C1 Ta1 Zr1 (P31m), same cell size and shape as TaNbC
functional: PBEsol
ρ(300 K): 64 μΩ·cm

C2 Zr3 (P-3m1), biaxially strained by +1.5% in the (11-20) plane
functional: r²SCAN
out-of-plane strain normal to (11-20): -0.690 %

Ba6 S3 Se5 Zr1 (Fmm2)
functional: SG4
calculated lowest direct bandgap: 1.916 eV

Al3 V2 (C2/m)
functional: HSE06
density of states within about 0.2 eV of the Fermi energy: 0.224 states/eV per atom
G_H: 100.8 GPa
Young's modulus (Voigt–Reuss–Hill average): 244.3 GPa
Poisson's ratio (Voigt–Reuss–Hill average): 0.211
polycrystalline longitudinal sound velocity: 8.039 km s⁻¹
transverse sound velocity v_t of the polycrystalline aggregate: 4.864 km s⁻¹

Cd1 Mg2 S2 Se2 Zn1 (C2)
functional: r²SCAN
conduction-band effective mass: 0.20 mₑ

Pd2PtTe6 (R-3)
functional: LDA
calculated energy band gap: 0.0 eV

Ca1 Ge1 O1 Sr2 (P4/mmm)
functional: PBEsol
V/N: 23 Å³/atom

Sr2CaSbBrCl2 (P4/mmm)
functional: PBEsol+D3
elastic stiffness c33: 97.78 GPa
elastic stiffness c44: 12.03 GPa
highest Γ-point phonon frequency of the simulation cell: 251.9 cm-1
Poisson's ratio (Voigt–Reuss–Hill average): 0.251
polycrystalline longitudinal sound velocity: 4.083 km s⁻¹
transverse sound velocity v_t of the polycrystalline aggregate: 2.355 km s⁻¹

F1 H3 K4 (I4/mmm), P = 1.5 GPa
functional: PBEsol
lowest zone-center optical phonon frequency (negative if imaginary): 87.22 cm-1
average high-frequency dielectric constant: 2.660
polarization-averaged long-wavelength refractive index: 1.631
birefringence Δn (n_e − n_o): -0.005

C2 Cu1 Na1 (P4/mmm), uniaxial strain ∥ [100]: +0.5%
functional: GW (G₀W₀@r2SCAN)
calculated energy band gap: 2.1 eV

Mg5Gd (P2/m)
functional: MACE-MPA-0 (machine-learned potential)
highest Γ-point phonon frequency of the simulation cell: 215.9 cm-1

Ag2 S2 Sr1 (I4_1/amd), uniaxial strain ∥ [110]: +2%
functional: PET-OMat-S (machine-learned potential)
remark: without LO-TO splitting
highest Γ-point phonon frequency: 330 cm-1

As1 B2 N1 (P-4m2), biaxially strained by +0.5% in the (001) plane
functional: PBEsol
remark: without LO-TO splitting
highest Γ-point phonon frequency: 833 cm-1

As8 Ga9 N1 (P31m), biaxially strained by +1.6% in the (10-10) plane
functional: AM05
calculated energy band gap: 0.0 eV

Be1 Bi2 Cs4 (R-3m)
functional: PET-OMat-S (machine-learned potential)
elastic stiffness c44: 3.03 GPa
Poisson's ratio (Voigt–Reuss–Hill average): 0.306
polycrystalline longitudinal sound velocity: 1.797 km s⁻¹
transverse sound velocity v_t of the polycrystalline aggregate: 0.951 km s⁻¹
elastic Debye temperature θ_D: 83.45 K

Ga1 H1 K1 P1 (P3m1)
functional: PBEsol
lowest zone-center optical phonon frequency (negative if imaginary): 108.5 cm-1
average high-frequency dielectric constant: 6.643
polarization-averaged long-wavelength refractive index: 2.577
birefringence Δn (n_e − n_o): -0.577

Hf2 N4 Nb1 Ti1 (Pmm2)
functional: mBEEF
density of states within about 0.2 eV of the Fermi energy: 0.347 states/eV per atom

Au1 Ca1 P1 Sr1 (F-43m)
functional: LDA
compression modulus: 62 GPa

C1 Ge1 Si4 (Cm)
functional: PBEsol
density of states within about 0.2 eV of the Fermi energy: 0.082 states/eV per atom
G_H: 72.60 GPa
Young's modulus (Voigt–Reuss–Hill average): 179.0 GPa
Poisson's ratio (Voigt–Reuss–Hill average): 0.233
Vickers hardness (empirical model): 10.96 GPa
polycrystalline longitudinal sound velocity: 7.974 km s⁻¹

F4 Pb1 Sr1 (R-3m)
functional: PBEsol
V/N: 17 Å³/atom

ε-Cu3Sn (Pmmn), biaxially strained by +0.8% in the (001) plane
functional: PBEsol
remark: without LO-TO splitting
highest Γ-point phonon frequency: 218 cm-1

Cu1 Ga3 P2 Te2 (P-4m2)
functional: PBEsol
remark: doubtful: the gap is so narrow that the bands may be inverted
conduction-band effective mass: 0.08 mₑ

Ba2 Cr1 Mg1 O6 (Fm-3m)
functional: LDA
remark: doubtful: it includes the strain energy of another functional's geometry
ΔE_f: -2.9 eV per atom

In2 N4 Sn1 Zn1 (I-4), +6.75% shear deformation between [100] and [001]
functional: PBEsol
remark: doubtful: differences from other cells or methods may come from unequal k-meshes, smearings or other settings; without LO-TO splitting
highest Γ-point phonon frequency: 609 cm-1

Sr2MgZnN (P4/mmm)
functional: rev-vdW-DF2
V/N: 24 Å³/atom

Cd2 Hg3 Se5 (R3m), same cell size and shape as Hg3Zn2Se5
functional: PBEsol
calculated energy band gap: 0.0 eV

ZrTiC2 (P-3m1), on the lattice of ZrTiN2
functional: r2SCAN-L
calculated energy band gap: 0.0 eV

Hg2 Mo1 N4 W1 (P-6m2)
functional: LDA
density of states within about 0.2 eV of the Fermi energy: 0.402 states/eV per atom

strontium titanate (SrTiO3) (R3c)
functional: r²SCAN
calculated lowest direct bandgap: 2.476 eV
experimental value: SrTiO3 (cubic perovskite, Pm-3m): smallest direct gap 3.77 eV (single crystal, 300 K, spectroscopic ellipsometry)

Bi1 Li2 Sb1 Te4 (P2/m)
functional: r2SCAN+D3(BJ)
remark: without LO-TO splitting
highest Γ-point phonon frequency: 211 cm-1

Be1 Mg3 Te4 (I-42m)
functional: evGW0@r2SCAN
calculated lowest direct bandgap: 3.753 eV

In1 S3 Sn1 (P-31m)
functional: HSE06+D3(BJ)
lowest zone-center optical phonon frequency (negative if imaginary): 56.67 cm-1